| crystal | space group | case | theory | atomic volume [Å^3/atom] | measured |
|---|---|---|---|---|---|
| Bi₂IrSe₅ | P2₁/m, no. 11 | - | HSE06+D3 | 24 | - |
| scandium nitride (ScN) | Immm, no. 71 | no spin | r2SCAN | 12 | ScN (Fm-3m): volume = 11.46 Å³/atom (diffraction) |
| CBi₂ | P3̄, no. 147 | - | r²SCAN+rVV10 | 27 | - |
| CaHfO | Cm, no. 8 | - | r2SCAN | 17 | - |
| SbTe5 | P2/m | - | optB86b-vdW | 32 | - |
| Zn₃O | Pm, no. 6 | no spin | r2SCAN | 14 | - |
| Ni₂WO₅ | P4mm, no. 99 | - | r²SCAN+U | 13 | - |
| spinel cobalt rhodite | - | - | r²SCAN+U | 11 | - |